As measured, LiO (P63/mmc) has an optical gap of 3.0 eV (powder, 295 K, UV/Vis diffuse reflectance).
Task: estimate the ωB97X result for Föppl-structure lithium peroxide.
Answer: calculated band gap 10.08 eV

Q: What does rVV10 give for NbSe2 in Pa-3?
A: The density of states within about 0.4 eV of the Fermi level is 1.214 states/eV per atom, the shear modulus (Hill average) is 29.35 GPa, the Young's modulus (Hill average) is 79.84 GPa, the energy relative to the octahedral (1T) structure is 372.4 meV/atom, the Poisson's ratio (Hill average) is 0.360 and the longitudinal speed of sound in a polycrystal is 4.675 km/s.

Task: estimate the optB88-vdW result for SrAg2Si2 in No. 139.
Answer: density of states within about 0.2 eV of the Fermi level 0.296 states/eV per atom

Task: estimate the SevenNet-0 (machine-learned potential) result for KLiNb2Se6 in No. 146 (remark: without LO-TO splitting).
Answer: top optical phonon 265 cm-1

In experiments on unstrained Ti (P63/mmc), the volume is 17.66 Å³/atom (diffraction).
Task: estimate the MEAM (force field) result for Ti in R-3m (-0.8% uniaxial strain along [1-100]).
Answer: volume 17.6 Å³/atom

Q: What does DFT-r2SCAN give for MgCdHg4P4 in No. 12 (remark: doubtful: the average over energy may be far from the value at the Fermi level itself, and can even change the other way)?
A: The density of states within about 0.2 eV of the Fermi level is 0.139 states/eV per atom.

Q: What does DFT-PBEsol give for Ti4CrMoFe2 in No. 123?
A: The elastic constant C33 is 314.6 GPa, the elastic constant C44 is 69.35 GPa, the Poisson's ratio (Hill average) is 0.328, the longitudinal speed of sound in a polycrystal is 6.478 km/s, the transverse speed of sound in a polycrystal is 3.274 km/s and the elastic Debye temperature is 459.9 K.

Q: What does GFN1-xTB (tight binding) give for TiMo2S8 in No. 164 (remark: without LO-TO splitting)?
A: The top optical phonon is 532 cm-1.

Q: What does r2SCAN+rVV10 give for AgSc2AlO5 in No. 156?
A: The hole mass (harmonic mean over directions) is 1.621 m_e and the median energy of the optical transitions is 7.506 eV.

Task: estimate the HISS+SOC result for Sr2Pt3CdSb4 in No. 115.
Answer: calculated band gap 0.00 eV

Task: estimate the SevenNet-l3i5 (machine-learned potential) result for Mo2Ga2C in No. 194.
Answer: energy of formation -0.15 eV/atom

Task: estimate the rVV10 result for C4Cl3CoO4Ge in R3 (at 1 GPa).
Answer: volume 17.8 Å³/atom

Task: estimate the DFT-PBEsol result for RuNi3 in No. 221.
Answer: Poisson's ratio (Hill average) 0.315, longitudinal speed of sound in a polycrystal 6.260 km/s, transverse speed of sound in a polycrystal 3.252 km/s and elastic Debye temperature 485.1 K

Task: estimate the PBE0 result for chlorotrifluorosilane in No. 36 (at 4 GPa).
Answer: calculated band gap 8.94 eV

Q: What does rev-vdW-DF2 give for PtSn2Nb2S10 in No. 164 (at 2 GPa)?
A: The volume is 19.7 Å³/atom.

Q: What does DFT-HSE06 give for ScGaO3 in P63/mmc (on the lattice of ScInO3)?
A: The calculated band gap is 2.96 eV.